Task: estimate the HSEsol result for Ir₂MnTa [P4/mmm] (remark: doubtful: it relaxed to a cell whose proportions differ from the given one's by over 8%).
Answer: DOS near EF (about ±0.4 eV) 0.300 states/eV per atom, DOS spin polarization near EF -62.39 % and maximum site-projected spin moment 4.051 μ_B

Task: estimate the HISS result for Cd4ZnS4Se [R3m].
Answer: calculated minimum direct energy gap 2.544 eV

Q: What does Hartree-Fock give for LiFeTi2O6 [R3] (remark: not the ground state)?
A: The B0 is 185 GPa.

Task: estimate the HSE result for MgPdPt₆ [Fm3̄m].
Answer: formation energy per atom -0.39 eV/atom

Task: estimate the SevenNet-l3i5 (machine-learned potential) result for O₂SrTeZr [P4mm].
Answer: B0 72 GPa

Q: What does HSE give for AsHfLa [P4/nmm]?
A: The calculated energy band gap is 0.00 eV.

Task: estimate the GGA-PBEsol result for Au₃Zn₂ [I4/mmm] (remark: without LO-TO splitting).
Answer: highest phonon wavenumber at q = 0 (without LO–TO splitting) 173 1/cm

Task: estimate the HSE03 result for BHf₃N₂ [Immm] (-0.75% isotropic strain within the (001) plane).
Answer: DOS near EF (about ±0.2 eV) 0.191 states/eV per atom, energy relative to the unstrained structure 2.409 meV/atom and average of the two in-plane principal stresses (tension taken as positive) -4.229 GPa

Task: estimate the r²SCAN result for Ag₈Al [I4/mmm] (biaxially strained by +3% in the (110) plane, cell otherwise fixed).
Answer: DOS near EF (about ±0.2 eV) 0.274 states/eV per atom, energy relative to the unstrained structure 19.40 meV/atom and average of the two in-plane principal stresses (tension taken as positive) 5.610 GPa

When ClO4Rb (Pnma) is measured, the volume is 16.82 Å³/atom (diffraction).
Q: What does LDA give for ClO₄Rb [I4̄2m]?
A: The volume is 17.4 Å^3/atom.

Q: What does r²SCAN give for Cl₂F₂Nb [P2/c] (under 4.5 GPa pressure)?
A: The DOS near EF (about ±0.2 eV) is 0.907 states/eV per atom.

Measurements on SrI2 (Pbca) find a formation enthalpy of -136.1 kcal/mol (298 K).
Task: estimate the RPA@r2SCAN result for strontium diiodide [R3̄m].
Answer: formation energy per atom -2.13 eV/atom

Task: estimate the r2SCAN-L result for Al₂BaHg₂Mg [P3̄m1].
Answer: DOS near EF (about ±0.2 eV) 0.437 states/eV per atom

Q: What does TASK give for CdS₂Sn [Pmmm]?
A: The calculated energy band gap is 0.00 eV.

Task: estimate the HSE06+D3 result for Br₂CY₂ [R3̄m] (shear strain of +1.2% between the [112̄0] and [0001] directions).
Answer: avg. NN distance rNN 2.673 Å, distance from bromine to the closest atom in its first coordination shell 2.885 Å and maximum distance from Br to its first-shell neighbors 2.887 Å

Task: estimate the r2SCAN+SOC result for YGa [Cmcm].
Answer: DOS near EF (about ±0.2 eV) 0.729 states/eV per atom and ⟨vF⟩ 2.974 10⁵ m/s

Task: estimate the PET-MAD-S 1.6 (machine-learned potential) result for BaZnOTe [P3m1].
Answer: volume 25.3 Å^3/atom

Q: What does r²SCAN give for InNaSe₂ [P3̄m1] (-1% isotropic strain within the (0001) plane)?
A: The strain along the (0001) plane normal is 0.488 %.

Q: What does r²SCAN give for MgYZn2Al [I-4m2]?
A: The lowest optical phonon frequency at Γ (imaginary shown as negative) is 110.7 1/cm.

Task: estimate the PET-OMat-S (machine-learned potential) result for Ga4Al2N3As3 [P-4m2].
Answer: elastic stiffness coefficient c44 58.67 GPa, Poisson's ratio (Voigt–Reuss–Hill average) 0.261, empirical Vickers hardness estimate 8.125 GPa, speed of sound (longitudinal, polycrystalline) 5.794 km/s, aggregate shear-wave velocity VS 3.295 km/s and Debye temperature from elastic constants 426.3 K

Task: estimate the LDA result for MgSnTe₂ [R3̄m] (under 2 GPa pressure).
Answer: DOS near EF (about ±0.2 eV) 0.047 states/eV per atom

Q: What does r²SCAN give for CaNi4O8 [R-3m] (+1.5% biaxial strain in the (0001) plane, other dimensions held) (remark: without LO-TO splitting)?
A: The highest phonon wavenumber at q = 0 (without LO–TO splitting) is 629 1/cm.

Task: estimate the GGA-PBEsol result for silver aluminium diselenide [P4₂/m] (remark: doubtful: two programs disagree under PBEsol).
Answer: lattice thermal conductivity at 300 K, averaged over x, y and z 1.276 W m-1 K-1, lattice thermal conductivity κ⊥ (normal to c) at 300 K 0.584 W m-1 K-1, lattice contribution to the c-axis thermal conductivity at 300 K 2.659 W m-1 K-1 and Tr(κL)/3 at 300 K with zero isotopic mass variance 1.287 W m-1 K-1

Measurements on unstrained SrSe (NaCl structure, Fm-3m) find a band gap of 3.81 eV (2 K, indirect, X-Gamma).
Task: estimate the GW (G0W0@LDA) result for SrSe [Fm-3m] (on the lattice of BaSe).
Answer: calculated energy band gap 3.29 eV

Task: estimate the r²SCAN result for AgBa₂O₆Sb [I4/m].
Answer: volume 14.6 Å^3/atom

Q: What does GGA-PBEsol give for Ba2Tl2O5 [Ima2] (remark: without LO-TO splitting)?
A: The highest phonon wavenumber at q = 0 (without LO–TO splitting) is 551 1/cm.

Task: estimate the r2SCAN+SOC result for Ba₂Rh₂Zn [R3̄m].
Answer: formation energy per atom -0.33 eV/atom

Q: What does MACE-MPA-0 (machine-learned potential) give for Ni₂RuY₃ [P4/mmm]?
A: The isotropic shear modulus μ (Hill approximation) is 37.41 GPa, the isotropic Young's modulus in the Voigt–Reuss–Hill (VRH) scheme is 98.15 GPa, the elastic stiffness coefficient c11 is 157.7 GPa, the elastic stiffness coefficient c12 is 50.73 GPa, the elastic stiffness coefficient c13 is 53.44 GPa and the elastic stiffness coefficient c33 is 151.8 GPa.

Task: estimate the r2SCAN+SOC result for AsLa₂Te [R3̄m] (biaxially strained by +1% in the (112̄0) plane, cell otherwise fixed).
Answer: DOS near EF (about ±0.2 eV) 0.451 states/eV per atom, ⟨vF⟩ 5.247 10⁵ m/s, energy relative to the unstrained structure 2.851 meV/atom and average of the two in-plane principal stresses (tension taken as positive) 1.404 GPa

Q: What does evGW@r2SCAN give for Al₃As₂N [I4̄m2]?
A: The calculated minimum direct energy gap is 1.309 eV.

Q: What does WC give for Mn₃Pt₂ [P4/mmm] (uniaxially strained by -2% along [100]) (remark: not the ground state; doubtful)?
A: The net magnetic moment μ is 1.75 μB per atom.

Q: What does PET-OMat-S (machine-learned potential) give for AlCaGaLa [F4̄3m] (remark: without LO-TO splitting)?
A: The highest phonon wavenumber at q = 0 (without LO–TO splitting) is 200 1/cm.